{"formula": "HfO2", "sg": "Pca21", "case": "at 5 GPa", "xc": "DSH", "calculated energy band gap [eV]": 6.99, "measured": "HfO2 (phase not stated) at ambient pressure: band gap 5.8 eV (approximate value)"}
{"formula": "InAl5AsSb5", "sg": "P3m1", "xc": "MS1", "directionally averaged hole effective mass (harmonic mean) [m₀]": 0.184}
{"formula": "Pt4VMnTi2", "sg": "Cmmm", "xc": "HISS", "magnetization M [μB/atom]": 0.97}
{"formula": "ZnCuPt", "sg": "I4mm", "xc": "PET-OMat-S (machine-learned potential)", "bulk modulus B0 [GPa]": 156}
{"formula": "LaLu3N2Se2F2", "sg": "Cm", "case": "-1% biaxial strain in the (010) plane", "xc": "hybrid DFT (HSE06)", "calculated lowest direct bandgap [eV]": 2.869}
{"formula": "In2ScYN4", "sg": "Pmm2", "case": "-2% [001] uniaxial strain", "xc": "MS1", "strain energy Es [meV/atom]": 5.245, "axial stress under uniaxial loading (tensile positive) [GPa]": -6.022}
{"formula": "LiSi", "sg": "P3m1", "xc": "rev-vdW-DF2", "E_form [eV/atom]": -0.09, "measured": "LiSi (I41/a): formation enthalpy -37 kJ/mol (at 298 K, from hydrogen sorption equilibria)"}
{"formula": "Nb2TiWC4", "sg": "Pmm2", "xc": "SevenNet-0 (machine-learned potential)", "cell volume per atom [Å³/atom]": 11.2}
{"formula": "ZnAu2", "sg": "Cmc2_1", "xc": "rVV10", "cell volume per atom [Å³/atom]": 18.0}
{"formula": "In2Lu2S", "sg": "R-3m", "xc": "DFT (PBEsol)", "elastic stiffness constant C33 [GPa]": 144.5, "elastic stiffness constant C44 [GPa]": 15.00, "Hill-averaged Poisson ratio": 0.343, "polycrystalline longitudinal sound velocity [km/s]": 3.394, "vt (polycrystal) [km/s]": 1.659, "elastic Debye temperature θD [K]": 193.2}
{"formula": "NbTaK2O6", "sg": "Imm2", "xc": "DFT (PBEsol)", "calculated lowest direct bandgap [eV]": 1.971}
{"formula": "Ga2B3P5", "sg": "Imm2", "xc": "hybrid DFT (HSE06)", "remark": "doubtful: it includes the strain energy of another functional's geometry", "E_form [eV/atom]": -0.32}
{"formula": "InSbS3", "sg": "C2/m", "xc": "DFT (LDA)", "E_form [eV/atom]": -0.57}
{"formula": "AlAgMoTi", "sg": "Pmmm", "xc": "SevenNet-0 (machine-learned potential)", "remark": "doubtful: it relaxed to a cell whose proportions differ from the given one's by over 8%", "E_form [eV/atom]": -0.22}
{"formula": "Li6PN", "sg": "P-3m1", "case": "2:2 superlattice", "xc": "hybrid DFT (HSE06)", "cell volume per atom [Å³/atom]": 11.6}
{"formula": "Mo2Si3C5", "sg": "R3m", "case": "under biaxial strain of -1% in the (0001) plane", "xc": "HISS", "DOS near EF (about ±0.2 eV) [states/eV per atom]": 0.262, "strain energy Es [meV/atom]": 3.630, "mean in-plane stress (negative in compression) [GPa]": -5.071}
{"formula": "Cu2Ba2STeSe", "sg": "Cm", "case": "under biaxial strain of +1% in the (001) plane", "xc": "PET-MAD-S 1.6 (machine-learned potential)", "strain energy Es [meV/atom]": 1.029, "mean in-plane stress (negative in compression) [GPa]": 0.625}
{"formula": "CdZnZrSc", "sg": "I4/mmm", "case": "in the YZrZnCd lattice", "xc": "hybrid DFT (HSE06)", "DOS near EF (about ±0.2 eV) [states/eV per atom]": 0.690}
{"formula": "Hf2WSn3", "sg": "R-3m", "xc": "hybrid DFT (HSE06)", "E_form [eV/atom]": 0.22}
{"formula": "CaO2", "sg": "Immm", "xc": "DFT (r2SCAN)", "maximum distance from O to its first-shell neighbors [Å]": 1.502}
{"formula": "NS2O", "sg": "P-1", "case": "external pressure of 8 GPa", "xc": "r²SCAN+D3(BJ)", "cell volume per atom [Å³/atom]": 13.9}
{"formula": "NbTa5C4", "sg": "P4/m", "xc": "DFT (r2SCAN)", "DOS near EF (about ±0.4 eV) [states/eV per atom]": 0.395, "largest normal-mode wavenumber at the simulation cell's Brillouin-zone center [cm-1]": 561.6, "ΔE_mix vs. P4/mbm Nb3C2 and P4/mbm Ta3C2 [meV/atom]": 0.280}
{"formula": "Ag2Ni3Y", "sg": "P6/mmm", "xc": "BEEF-vdW", "DOS near EF (about ±0.2 eV) [states/eV per atom]": 0.767}
{"formula": "SnAg2MgS4", "sg": "P-42m", "case": "under biaxial strain of -1% in the (001) plane", "xc": "PET-OMat-S (machine-learned potential)", "cell volume per atom [Å³/atom]": 24.2}
{"formula": "AuV", "sg": "Pmma", "xc": "DFT (r2SCAN)", "wavenumber of the lowest-lying optical phonon at the Brillouin zone centre (negative if imaginary) [cm-1]": 78.38}
{"formula": "AlAg2NaCl6", "sg": "R3", "xc": "DFT (PBEsol)", "static dielectric constant ε0": 9.4}
{"formula": "cinnabar-type HgO", "xc": "DFT (r2SCAN)", "polarization-averaged long-wavelength refractive index": 2.315, "measured": "HgO (yellow, Pnma): refractive index 2.37"}
{"formula": "SnTaCu", "sg": "P6_3/mmc", "xc": "PET-OMat-S (machine-learned potential)", "bulk modulus B0 [GPa]": 135}
{"formula": "famatinite (Cu3SbS4)", "xc": "vdW-DF3-opt1", "cell volume per atom [Å³/atom]": 19.2, "measured": "volume 19.55 Å³/atom (diffraction)"}
{"formula": "SnInSb", "sg": "P3m1", "xc": "DFT (r2SCAN)", "E_form [eV/atom]": -0.01}
{"formula": "HgGePAs", "sg": "I2_12_12_1", "xc": "MGGAC", "directionally averaged hole effective mass (harmonic mean) [m₀]": 0.131}
{"formula": "Mo4ZrNb", "sg": "F-43m", "xc": "hybrid DFT (HSE06)", "cell volume per atom [Å³/atom]": 17.4}